Pb3Sn3Se2Te4 in C2/m, #12, under biaxial strain of +1.5% in the (010) plane / r2SCAN0 / theoretical E_g (direct): 1.181 eV
Zn4SeS3Cl4 in P1, #1 / TASK / theoretical E_g (direct): 3.137 eV
Ag2CuTaTe4 in P-42m / HSE / theoretical E_g (direct): 2.302 eV / directional harmonic mean hole mass ⟨1/m_h*⟩⁻¹: 0.629 m0
TlNaAg2Se2 in P-3m1, #164, fixed KNaAg2Se2 cell / r²SCAN / theoretical E_g (direct): 0.256 eV
GaAl2N3 in I4/mmm / WC / theoretical E_g (direct): 3.474 eV [measured: GaAl2N3 (alloy, P63mc): band gap = 4.87 eV (film, optical transmittance and reflectance)]
Cd3ZnSe3Te in P3m1, #156 / WC / theoretical E_g (direct): 0.388 eV
Na2SrSnS4 in I-42m / GW (G0W0 from LDA) / theoretical E_g (direct): 3.757 eV [measured: Na2SrSnS4 (R3c): band gap = 3.12 eV (powder, optical absorption edge)]
SiN2 in Pa-3, #205, +1% [111] uniaxial strain / M05 / theoretical E_g (direct): 7.907 eV
Al6Si5 in R-3c / DFT-LDA / theoretical E_g (direct): 0.800 eV
KAlSe2 in I-42d, #122 / HSE / theoretical E_g (direct): 3.702 eV
cubic perovskite CsMgCl3 in Pm-3m, #221, 4 GPa / rSCAN / theoretical E_g (direct): 5.637 eV [measured: CsMgCl3 (P63/mmc) at ambient pressure: band gap = 8.5 eV]
CaMgTe2 in R-3m, -1.2% biaxial strain in the (0001) plane / r²SCAN / theoretical E_g (direct): 3.026 eV
Mg3Pb2HgS6 in P3m1, #156 / HSE / theoretical E_g (direct): 2.269 eV
Cs3LiMoWO8 in P3m1, #156 / HSE / theoretical E_g (direct): 5.975 eV
LiAuO2 in Cmcm, #63 / revTPSS / theoretical E_g (direct): 1.505 eV
ilmenite-type ZnSnO3 / GW (G0W0 from r2SCAN) / theoretical E_g (direct): 3.587 eV [measured: optical gap = 3.7 eV (at an unstated temperature, by optical absorption)]
Mg3ZnO4 in P3m1, #156, -2% [0001] uniaxial strain / WC / theoretical E_g (direct): 2.126 eV
Zn2TiSnO6 in R3, #146, fixed Zn2TiGeO6 cell / PBE0+SOC / theoretical E_g (direct): 5.798 eV
hexagonal La2O3 in P-3m1, +1% uniaxial strain along [1-100] / HSE / theoretical E_g (direct): 5.404 eV [measured: La2O3 (C-form, Ia-3): optical gap = 5.6 eV (film, onset of strong absorption, UV absorption edge)]
Cs2PbZnF6 in Fm-3m, #225, fixed Rb2PbZnF6 cell / HSE / theoretical E_g (direct): 6.465 eV
GeSbSe3 in R-3, #148 / sX-LDA / theoretical E_g (direct): 0.372 eV
6H-SiC in P63mc, #186 / DD-RSH-CAM / theoretical E_g (direct): 4.383 eV [measured: SiC (3C, F-43m): smallest direct gap = 5.8 eV (X5v-X1c critical point transition, assigned with band calculation, reflectivity)]
PbZn4Se2Te3 in R3m / RS-DDH+SOC / theoretical E_g (direct): 1.034 eV
B2Cl3I3 in Pm, #6 / HSE06+D3 / theoretical E_g (direct): 4.404 eV